* RbKCa2P2 in P4mm: HSE06 hybrid DFT formation energy -0.85 eV/atom
* SrCdAsI in R-3m, +2% isotropic strain within the (0001) plane: HSE06+D3(BJ) lowest optical phonon at the zone centre (negative if imaginary) 31.66 cm⁻¹
* MgSn$_{2}$S$_{3}$ in I4/mmm: GGA-PBEsol volume 22.2 Å³/atom
* CuInW2O8 in C2/c: HSE06 hybrid DFT volume 11.8 Å³/atom; vs measured: volume = 11.68 Å³/atom (diffraction)
* YPt$_{4}$In in F-43m: r2SCAN meta-GGA density 14.96 g/cm³, mean distance to the nearest neighbour 2.831 Å, lattice constant a 7.588 Å, mean distance from the Pt site to its 6 nearest neighbours 2.683 Å
* Al$_{5}$P$_{2}$As$_{2}$Sb in I-4m2, cell parameters taken from Ga$_{5}$P$_{2}$As$_{2}$Sb: GGA-PBEsol calculated band gap 0.76 eV
* Sr$_{2}$AgZn in Fm-3m: HSE06 hybrid DFT density of states within about 0.2 eV of the Fermi level 0.757 states/eV per atom, mean Fermi velocity 5.806 10⁵ m/s
* Co2NiSn4 in R-3m: BLYP formation energy 0.17 eV/atom